Computed values

Crystal, Symmetry, Method, Result, measured
TlAu3Se2, R-3m, r²SCAN+rVV10, mean atomic volume 28.6 Å³ per atom, -
BaZr(BO3)2, R-3m, r²SCAN, magnetic moment per atom 0.00 μB per atom, -
NbSe2Br2, P-1, HSE06+D3, calculated bandgap energy 1.76 eV, -
RbNaSnS2, Pnma, r²SCAN+rVV10, mean atomic volume 29.2 Å³ per atom, -
Au20Te3S7, P2, HSEsol, magnetic moment per atom 0.00 μB per atom, -
Li4Ga3H12(BH4), Cm, the RPA on formation and cohesion (on PBEsol's orbitals), ACFDT-RPA formation energy -0.15 eV/atom; cohesive energy E_coh from ACFDT-RPA 2.52 eV/atom, -
alpha-Fe2O3, -, r²SCANh, calculated Eg (direct) 2.88 eV; ρ_calc 5.32 g cm⁻³, "smallest direct gap = 2.58 eV (corundum, photoelectrochemical spectral response), density = 5200 kg/m³, or 5.2 g/cm³ (hematite, 293 K)"
NbVB, Fmmm, PBE, mean atomic volume 12.2 Å³ per atom, -
Tl2CdCl4, P4/mmm, HSE06, calculated Eg (direct) 3.40 eV, -
USbSe, P4/nmm, PBE, largest site-resolved magnetic moment 2.41 μB; saturation magnetization 0.42 T; magnitude of the spin polarization at the Fermi level 85 %; magnetic energy difference ΔE = E_other − EFM (lowest-energy other order) 27 meV per magnetic atom, "ordered moment = 1.5 μB (ZrSiS type, for U), saturation moment per atom = 0.56 μB (5 K, spontaneous moment from easy-axis magnetisation)"
ordered Sn0.5Si0.5S2, I-4, r²SCAN+rVV10, formation energy per atom -0.60 eV/atom, -
CaCo4B, P6/mmm, r²SCAN, largest site-resolved magnetic moment 2.09 μB; saturation magnetization 0.00 T; magnitude of the spin polarization at the Fermi level 0.0 %; magnetic energy difference ΔE = E_other − EFM (lowest-energy other order) -18 meV per magnetic atom, -
Gd4BiO4Br, Pmmn, r²SCAN+rVV10, ρ_calc 8.29 g cm⁻³; E_hull (compound itself excluded from the hull) 22 meV per atom; atomization energy per atom 6.34 eV/atom; electronic DOS g(EF) 0.12 per eV per atom, -
BaCuScS3, Cmcm, r²SCAN, formation energy per atom -1.90 eV/atom, -
spinel ZnGa2O4, Fd-3m, PBE, ρ_calc 5.92 g cm⁻³; E_hull (compound itself excluded from the hull) -45 meV per atom; atomization energy per atom 4.45 eV/atom, "density = 6.17 g/cm³ (spinel, single crystal)"
Cs7PdP, Cmcm, r²SCAN, mean atomic volume 86.0 Å³ per atom, -